Simulation summary

SevenNet-l3i5 (machine-learned potential) run on Sr2HfSnO6 (I4/m, no. 87) finished: lowest ω_opt(Γ) (< 0 if imaginary) = -85.45 cm-1
MACE-MPA-0 (machine-learned potential) run on In3Al2As4Bi (R3m, no. 160) finished: incompressibility = 48 GPa
PBE0@PBE run on GaAl2N3 (Cmc21) finished: calculated smallest valence-to-conduction band gap at the same k-point = 5.420 eV [experiment: GaAl2N3 (alloy, P63mc): band gap 4.87 eV (film, optical transmittance and reflectance)]
LDA run on rhombohedral cadmium metastannate, +3% uniaxial strain along [0001] finished: mean atomic volume = 12.9 A^3/atom